crystal  symmetry  system  method  computed VBM–CBM gap [eV]  expt.
O6 Si2 Sn1  C222  -1.6% biaxial strain in the (001) plane  HSE06@PBE  5.10  -
indium gallium aluminum nitride (In3Ga2AlN6)  P3m1  -  HSE06@PBE  1.06  -
NaTlIn2C2  P-6m2  -  DFT-PBEsol  0.00  -
Nb2MoGe2Si4  Cm  -  DFT-PBEsol  0.00  -
Ge1 Hf1 O4  Cmmm  -  DFT-PBE  1.43  -
titanium ruthenium nickel silicide (TiRuNi2Si8)  P2/m  -  revTPSS  0.00  -
strontium hafnium zirconium oxide (Sr2HfZrO6)  Fm-3m  -  GW (G0W0@PBE)  5.10  -
Sn2ScTaO6  Fm-3m  at 20 GPa  PW91  1.82  -
Ba3SrO4  Pm-3m  -  revPBE  2.31  -
AlTaO4  I-4m2  -2% biaxial strain in the (001) plane  PBE0@PBE  4.81  -
Cu2WS4  -  sheet, +2% uniaxial strain in its plane, at right angles to a shortest lattice vector  DFT-PBEsol  1.57  -
Bi2 Ge2 Te5  R3m  -  PBE0  0.87  -
cubic perovskite PbSnO3  Pm-3m  -  GW (G0W0@PBE)  2.64  PbSnO3 (Fd-3m): band gap = 2.8 eV (powder, UV-vis diffuse reflectance)
lanthanum yttrium aluminum oxide (LaYAl2O6)  R32  -  GW (G0W0@PBEsol)  6.91  -
B1 scandium monoantimonide  -  -  DFT-HSE06  0.00  -
Ge7 Si3  R3m  -3% biaxial strain in the (0001) plane  DFT-HSE06  0.72  -